{"formula": "ordered CdSe₀.₅Te₀.₅", "sg": "R3m", "xc": "Stillinger-Weber (force field)", "bulk modulus B0 [GPa]": 47}
{"formula": "NaCl-type ScSb", "measured": "bulk modulus 58 GPa (powder, synchrotron X-ray diffraction under pressure)", "xc": "optB88-vdW", "bulk modulus B0 [GPa]": 69}
{"formula": "ZrTa₃Si₄", "sg": "Pmm2", "xc": "PET-OMAD-S (machine-learned potential)", "bulk modulus B0 [GPa]": 164}
{"formula": "Zr6TiTe2", "sg": "P-62m", "xc": "MACE-MPA-0 (machine-learned potential)", "bulk modulus B0 [GPa]": 107}
{"formula": "austenite (Fe)", "measured": "bulk modulus 127 GPa (fcc, zero-pressure term of linear pressure fit, synchrotron X-ray diffraction)", "xc": "PBE+rVV10L", "bulk modulus B0 [GPa]": 217}
{"formula": "ordered Sn₀.₂₅Si₀.₂₅Ge₀.₅", "sg": "P4̄m2", "xc": "PET-OMAD-S (machine-learned potential)", "bulk modulus B0 [GPa]": 60}
{"formula": "LiAsSe₂", "sg": "C2/m", "case": "P1̄ starting geometry", "xc": "GGA-PBEsol", "bulk modulus B0 [GPa]": 31}
{"formula": "hexagonal-diamond Ge", "measured": "Ge (Fd-3m): bulk modulus 77.2 GPa", "xc": "PET-OMAD-S (machine-learned potential)", "bulk modulus B0 [GPa]": 60}
{"formula": "InF₃", "sg": "Pm3̄m", "xc": "BLYP", "bulk modulus B0 [GPa]": 86}
{"formula": "Ag2InGaTe4", "sg": "Ama2", "xc": "PET-OMat-S (machine-learned potential)", "bulk modulus B0 [GPa]": 36}
{"formula": "ordered Mg₀.₂₅Hg₀.₅Zn₀.₂₅Se", "sg": "I4̄2m", "xc": "SevenNet-l3i5 (machine-learned potential)", "bulk modulus B0 [GPa]": 45}
{"formula": "ordered In₀.₅Ga₀.₂₅Al₀.₂₅N", "sg": "P4̄2m", "xc": "MACE-MPA-0 (machine-learned potential)", "bulk modulus B0 [GPa]": 132}
{"formula": "AgO₄I", "sg": "I4̄2m", "xc": "MACE-MPA-0+D3(BJ) (machine-learned potential)", "bulk modulus B0 [GPa]": 15}
{"formula": "Ga₄Al₄NP₇", "sg": "Cm", "xc": "GFN1-xTB (tight binding)", "bulk modulus B0 [GPa]": 70}
{"formula": "RbGaTe₂", "sg": "P6₃/mmc", "xc": "GGA-PBEsol", "bulk modulus B0 [GPa]": 32}
{"formula": "LiMgP", "sg": "Pnma", "xc": "GGA-PBEsol", "bulk modulus B0 [GPa]": 54}